{"compound": "ThNi2Ge2", "space_group": "I4/mmm", "system": "+1.5% (001) biaxial strain", "method": "GGA-PBEsol", "cell volume per atom [Å³/atom]": 17}
{"compound": "InGa3SeS3", "space_group": "P3m1", "system": "-3% uniaxial strain along [0001]", "method": "PBEsol+D3(BJ)", "cell volume per atom [Å³/atom]": 22}
{"compound": "ZrN", "space_group": "P63/mmc", "method": "GGA-PBE", "cell volume per atom [Å³/atom]": 12, "expt.": "ZrN (Fm-3m): volume = 11.99 Å³/atom (diffraction)"}
{"compound": "Ge3Sb4", "space_group": "P31c", "method": "r²SCAN", "cell volume per atom [Å³/atom]": 32}
{"compound": "W2TeO9", "space_group": "Imma", "system": "ordered Imma structure with 44% unlike-atom pairs", "method": "PET-OMat-S (machine-learned potential)", "cell volume per atom [Å³/atom]": 15}
{"compound": "MnGa4", "space_group": "Im-3m", "method": "GGA-PBEsol", "cell volume per atom [Å³/atom]": 17}
{"compound": "B1 ScN", "system": "uniaxially strained by +0.5% along [001]", "method": "optB88-vdW", "cell volume per atom [Å³/atom]": 11, "expt.": "unstrained ScN (Fm-3m): volume = 11.46 Å³/atom (diffraction)"}
{"compound": "rhombohedral LaAlO3", "space_group": "R-3c", "system": "uniaxially strained by +3% along [0001]", "method": "SevenNet-l3i5+D3(BJ) (machine-learned potential)", "cell volume per atom [Å³/atom]": 11, "expt.": "unstrained LaAlO3 (R-3c): volume = 11.05 Å³/atom (diffraction)"}
{"compound": "ordered TaW1.5Mo0.5N3", "space_group": "P3m1", "system": "+2% (11-20) biaxial strain", "method": "PET-OMat-S (machine-learned potential)", "cell volume per atom [Å³/atom]": 12}
{"compound": "KAlMo2O8", "space_group": "P-3m1", "system": "at 1.5 gigapascals", "method": "optB88-vdW", "cell volume per atom [Å³/atom]": 15}
{"compound": "Rb2AuGaCl6", "space_group": "Fm-3m", "method": "PET-MAD-S 1.6 (machine-learned potential)", "cell volume per atom [Å³/atom]": 26}
{"compound": "Ag2GaSn", "space_group": "P-6m2", "method": "GGA-PBE", "cell volume per atom [Å³/atom]": 20}
{"compound": "RuVO4", "space_group": "Cmmm", "method": "CHGNet 0.3.0 (machine-learned potential)", "remark": "doubtful: it relaxed to a cell whose proportions differ from the given one's by over 8%", "cell volume per atom [Å³/atom]": 11}
{"compound": "InSe", "space_group": "I4/mcm", "method": "GGA-PBEsol", "cell volume per atom [Å³/atom]": 26}
{"compound": "TlTi5Se8", "space_group": "C2/m", "system": "at 2 GPa", "method": "GGA-PBE", "cell volume per atom [Å³/atom]": 21, "expt.": "TlTi5Se8 (C2/m) at ambient pressure: volume = 21.22 Å³/atom (diffraction)"}
{"compound": "rocksalt ZnTe", "space_group": "Fm-3m", "method": "GGA-PBE", "remark": "doubtful", "cell volume per atom [Å³/atom]": 24, "expt.": "ZnTe (F-43m): volume = 28.08 Å³/atom (diffraction)"}
{"compound": "GaBNAs", "space_group": "P-6m2", "system": "at 2 gigapascals", "method": "PET-MAD-S 1.6+D3(BJ) (machine-learned potential)", "cell volume per atom [Å³/atom]": 16}
{"compound": "AuScSeTe", "space_group": "P3m1", "system": "at 2 gigapascals", "method": "PET-OMat-S (machine-learned potential)", "cell volume per atom [Å³/atom]": 28}
{"compound": "antifluorite Mg2Sn", "space_group": "Fm-3m", "system": "at 3 gigapascals", "method": "DFT-LDA", "cell volume per atom [Å³/atom]": 24, "expt.": "Mg2Sn (Fm-3m) at ambient pressure: volume = 25.80 Å³/atom (diffraction)"}
{"compound": "Pr2CuO4", "space_group": "I4/mmm", "system": "uniaxially strained by -1% along [100]", "method": "GGA-PBEsol", "cell volume per atom [Å³/atom]": 13, "expt.": "unstrained Pr2CuO4 (I4/mmm): volume = 13.69 Å³/atom (diffraction)"}
{"compound": "SbBP2", "space_group": "P3m1", "method": "PBE+D3(BJ)", "cell volume per atom [Å³/atom]": 17}
{"compound": "Ta4Ge3C", "space_group": "P-43m", "method": "PET-MAD-S 1.6 (machine-learned potential)", "cell volume per atom [Å³/atom]": 21}
{"compound": "Ag2SnBr6", "space_group": "Fm-3m", "method": "PET-OMat-S+D3(BJ) (machine-learned potential)", "cell volume per atom [Å³/atom]": 29}
{"compound": "alpha-AlH3", "system": "-2.25% (10-10) biaxial strain", "method": "PET-OMAD-S (machine-learned potential)", "cell volume per atom [Å³/atom]": 8, "expt.": "unstrained AlH3 (Pnnm): volume = 9.52 Å³/atom (293 K, diffraction)"}